Simulation summary

GaAlNP [P3m1], +0.8% biaxial strain in the (0001) plane by HSE -> calculated energy gap 0.00 eV
InAl2GaO6 [R3], +3% biaxial strain in the (0001) plane by GGA-PBE (remark: doubtful) -> hole effective mass (harmonic mean over directions) 1.902 m_0
Nb2AsP [Imm2], +2% biaxial strain in the (100) plane, other dimensions held by GGA-PBEsol -> density of states N(E) averaged over approximately EF ± 0.2 eV 0.189 states/eV per atom, energy relative to the unstrained structure 15.69 meV per atom, average in-plane stress (tensile positive) 7.729 GPa
BiLuO3 [P3m1] by GGA-PBE -> bulk modulus K 133 GPa
Cu2ZnSnS3Se [P1], +3.6% uniaxial strain along [010], other dimensions held by PBE0 -> calculated direct gap Eg,dir 1.762 eV
PtSTe [P3m1], at 1 GPa by r2SCAN+D3(BJ) -> calculated energy gap 0.00 eV
SiSn [P63mc], started as P63mc (form 2) by r²SCAN (remark: doubtful: it includes the strain energy of another functional's geometry) -> energy difference ΔE with respect to the R3m phase 2.52 meV per atom
tetragonal PbTiO3 [P4mm], -1% biaxial strain in the (001) plane by GW (G0W0 from LDA) -> calculated direct gap Eg,dir 4.279 eV
Ba2IrO4 [I4/mmm], +1.5% uniaxial strain along [100] by MACE-MPA-0 (machine-learned potential) -> energy relative to the unstrained structure 0.987 meV per atom, σ (uniaxial, tension positive) 1.288 GPa
Ta5TiC6 [Cmmm], -1.5% uniaxial strain along [100] by PET-MAD-S 1.6 (machine-learned potential) -> atomic volume 10.8 Å³ per atom
Mg2Cu5 [I4/mmm], +1.5% biaxial strain in the (001) plane by GGA-PBE -> atomic volume 14.2 Å³ per atom
Zr2Se3S, nanosheet, +1.5% biaxial strain in its plane by GGA-PBE -> hole effective mass (harmonic mean over directions) 0.190 m_0
cubic TiC by GGA-PBE -> elastic stiffness coefficient c44 170.0 GPa, Poisson's ratio (Voigt–Reuss–Hill average) 0.210, aggregate compressional wave velocity VP 10.02 km/s, S-wave velocity of the polycrystalline material 6.074 km/s, θD^el 922.2 K; vs observed: C44 175 GPa (cubic, single crystal, 298 K), Poisson's ratio 0.19 (ceramic, 298 K, hot-pressed, pulse echo overlap), longitudinal speed of sound 10.12 km/s (ceramic, ultrasonic pulse-echo), transverse speed of sound 6.1 km/s (ceramic, 96% dense, pulse-echo ultrasonic), Debye temperature 916 K (single crystal)
Pt3Ge2 [Cmcm], -2.4% uniaxial strain along [010] by GGA-PBEsol -> atomic volume 15.9 Å³ per atom; vs observed: unstrained Pt3Ge2 (Pnma): volume 15.83 Å³/atom (diffraction)
4H-SnS2 [P63mc] by HSE06@PBE -> calculated direct gap Eg,dir 2.192 eV; vs observed: SnS2 (CdI2 type (C6), P-3m1): smallest direct gap 2.88 eV (direct transition, optical absorption)
In2GaSb3 [P3m1] by GGA-PBE (remark: without LO-TO splitting) -> highest Γ-point phonon frequency 183 cm⁻¹
LaYSc2O6 [Cm] by r²SCAN -> shortest center-to-vertex distance in the Y coordination polyhedron 2.216 angstrom, longest center-to-vertex distance in the Y coordination polyhedron 2.431 angstrom
RuCo2PdSi8 [Pmmm], at 12 GPa by GGA-PBEsol -> longest center-to-vertex distance in the Si coordination polyhedron 2.640 angstrom, volume strain εV -5.918 %
Sn2CGe [Pmn21] by LDA -> atomic volume 20.7 Å³ per atom
MgZn2O3 [Imm2], -0.8% biaxial strain in the (001) plane by PBE+U -> calculated energy gap 2.00 eV; vs observed: MgZn2O3 (alloy, P63mc): band gap 3.99 eV (film, optical transmission)
ZrHfN2 [P4/mmm] by GGA-PBE -> density of states N(E) averaged over approximately EF ± 0.2 eV 0.311 states/eV per atom, average band velocity magnitude at EF 10.13 10⁵ m/s
VRuO4 [Cmmm] by GGA-PBE -> lattice constant a 6.580 angstrom, b-axis length 6.673 angstrom, unit-cell edge length c 2.799 angstrom, density 5.837 g/cm³, mean nearest-neighbour distance 1.923 angstrom, shortest center-to-vertex distance in the V coordination polyhedron 1.909 angstrom
Nb3MoO6 [R3] by LDA (remark: doubtful: it includes the strain energy of another functional's geometry) -> formation enthalpy -2.53 eV per atom
rock-salt AgCl [Fm-3m], -1.5% biaxial strain in the (110) plane by GGA-PBEsol -> static k value 12.2; vs observed: unstrained AgCl (Fm-3m): static permittivity 11.15 (295 K)